1. ordered In₀.₅Ga₀.₅AlO₃ [R3]: HSE06@PBE calculated bandgap energy 4.61 eV
2. Zn3S2Se [Imm2], -3% biaxial strain in the (010) plane, other dimensions held: PBEsol calculated bandgap energy 1.86 eV
3. TaSbO₅ [Cmmm]: PBE calculated bandgap energy 0.16 eV
4. Ni₃Cu₃Sn₂ [Amm2], +2.4% biaxial (100) strain at constant perpendicular cell length: PBE calculated bandgap energy 0.00 eV
5. beta-AgBiSe₂: SCAN calculated bandgap energy 0.32 eV; vs experiment: AgBiSe2 (P-3m1): band gap = 0.6 eV (at an unstated temperature)
6. Pb2TiZrO6 [Amm2]: revPBE calculated bandgap energy 2.25 eV
7. ordered GeSe₀.₅Te₀.₅, 2D form: PBE0@PBE calculated bandgap energy 1.66 eV
8. ZrTa3Si4 [Pm], at 2 GPa: PBE calculated bandgap energy 0.00 eV